Calculated properties

Task: estimate the HSE result for a neutral missing Sc atom (5-fold site) in intermetallic Sc5Fe2Cu (Fmmm) (32-atom supercell, elemental reference states) (remark: doubtful: it includes the strain energy of another functional's geometry).
Answer: defect formation energy -6.65 eV

Task: estimate the GGA-PBEsol result for a neutral Pt antisite on the Se site in Pt1 Se1 Te1 (P21/m) (24-site supercell).
Answer: average outward relaxation of the first-neighbor shell around the defect -0.037 Å and maximum atomic displacement in the host lattice 0.385 Å

Q: What does vdW-DF3-opt2 give for a thin (001)-oriented layer of CsHg2GaSe4 (cesium mercury gallium selenide) (thickness t ≈ 9 Å (ordered-cell indices))?
A: The electron affinity (EA) is 4.16 eV.

Q: What does GGA-PBEsol give for KNaCd2Sb2 (potassium sodium cadmium antimonide) (P-3m1)?
A: The stiffness matrix element C33 is 21.86 GPa, the stiffness matrix element C44 is 12.15 GPa, the Poisson's ratio (Voigt–Reuss–Hill average) is 0.243, the longitudinal sound velocity v_l (polycrystalline) is 3.023 km s⁻¹, the transverse elastic wave velocity in the polycrystal is 1.762 km s⁻¹ and the θ_D from the mean sound velocity is 189.1 K.

Q: What does r²SCAN give for the (010) face of Ba2SrS3 (barium strontium sulfide) (Immm) (film thickness 9.3 Å)?
A: The VBM depth below vacuum is 4.49 eV.

Q: What does DFT-LDA give for the (110) surface of SnAu (Pm-3m) (12.3 Å film)?
A: The E_vac − E_F is 4.60 eV.

Task: estimate the GGA-PBEsol result for MgHgSe2 (P21/m).
Answer: theoretical width of the largest electronic gap close to E_F 0.505 eV and theoretical gap between the highest occupied and lowest unoccupied levels 0.505 eV

Q: What does HSE give for Zn incorporated on the Al sublattice in Al2 As3 In2 Sb1 (Amm2) (dopant: Zn, 25%)?
A: The theoretical width of the largest electronic gap close to E_F is 0.360 eV and the theoretical gap between the highest occupied and lowest unoccupied levels is 0.000 eV.

Q: What does SevenNet-l3i5 (machine-learned potential) give for a neutral missing Cu atom (site 4 of 4) in intermetallic Au5Cu7 (C2/m) (36-site supercell, μ_Au at the Au-rich limit)?
A: The defect formation energy is 0.65 eV.

Q: What does N12 give for a (001) film of Cr2Rh5 (about 10 Å thick ({11-23} on the underlying hexagonal axes))?
A: The density of states within about 0.2 eV of the Fermi energy is 1.331 states/eV per atom, the spin polarization ratio near the Fermi energy is 9.46 % and the largest local spin magnetic moment μ_spin is 2.157 μB.

Task: estimate the HSE result for the (0001) face of intermetallic Ti6Ta2Mo (P-3) (film thickness 5.6 Å) (remark: doubtful: the cells may differ in a second way, such as a distortion that only some of them made, so their differences needn't come from the stated change).
Answer: density of states within about 0.2 eV of the Fermi energy 1.159 states/eV per atom

Q: What does r2SCAN+rVV10 give for the (11-20) face of PdNiF6 (palladium nickel fluoride) (R-3) (film thickness 7.4 Å)?
A: The surface energy σ is 1.04 J m-2.

Q: What does r2SCAN+SOC give for YHfIr2 (Immm)?
A: The density of states within about 0.4 eV of the Fermi energy is 0.603 states/eV per atom.

Q: What does HSE give for Cr incorporated on the Al sublattice in B20 PtAl (P213) (1 in every 16 substituted)?
A: The substitution energy is 2.18 eV.

Task: estimate the r²SCAN result for the (110) face of intermetallic Ti2TaFe (P4/mmm) (film thickness 12.6 Å).
Answer: surface energy σ 2.34 J m-2

Q: What does GGA-PBEsol give for FeB (iron boride) (I41/amd)?
A: The volume is 7.8 Å³/atom.
In experiments on FeB (Pnma), the volume is 8.23 Å³/atom (300 K, diffraction).

Q: What does HSE give for the (100) face of Br1 N1 Zn2 (Pna21) (film thickness 9.3 Å) (remark: doubtful: it includes the strain energy of another functional's geometry)?
A: The surface energy σ is 0.64 J m-2.

Q: What does GGA-PBEsol give for intermetallic Au13Cu2 (P-1)?
A: The volume is 16.4 Å³/atom.

Q: What does r²SCAN give for Co incorporated on the Pt sublattice in Fr2PtH2 (francium platinum hydride) (I4/mmm) (1 in every 5 substituted)?
A: The substitution energy is 2.73 eV.

Task: estimate the r²SCAN result for SnSTe (Pmc21) (remark: doubtful: it includes the strain energy of another functional's geometry).
Answer: formation energy from the elements -0.27 eV per atom

Q: What does OFR2 give for a neutral Ta antisite on the Mo site in intermetallic Ta3Mo (Fm-3m) (32-site supercell, μ_Ta at the Ta-rich limit)?
A: The defect formation energy is -0.01 eV.

Q: What does r²SCAN give for intermetallic MnCu4In (P63mc)?
A: The density of states within about 0.4 eV of the Fermi energy is 0.287 states/eV per atom, the spin polarization ratio near the Fermi energy is 13.29 % and the largest local spin magnetic moment μ_spin is 4.310 μB.
Experiment gives MnCu4In (P63mc) an ordered moment of 4.5 μB (for Mn, at 22 K, by neutron diffraction).

Q: What does SevenNet-l3i5 (machine-learned potential) give for ordered Zr0.5Ti1.5B (Cm)?
A: The volume is 14.0 Å³/atom.

Q: What does r2SCAN+SOC give for a neutral missing Ba atom (13-fold site) in Ba2S (barium sulfide) (P4/nmm) (24-site supercell, μ_S at the S-rich limit) (remark: doubtful: it includes the strain energy of another functional's geometry)?
A: The defect formation energy is -1.10 eV.